Calculated properties

- CdMgW2O8 [P2]: PBE ΔEf -2.14 eV atom⁻¹
- zirconium germanate [No. 115], under 6 GPa: MACE-MPA-0 (machine-learned potential) average volume per atom 10.7 Å³ per atom; vs experimental value: ZrGeO4 (I41/a) at ambient pressure: volume 10.41 Å³/atom (diffraction)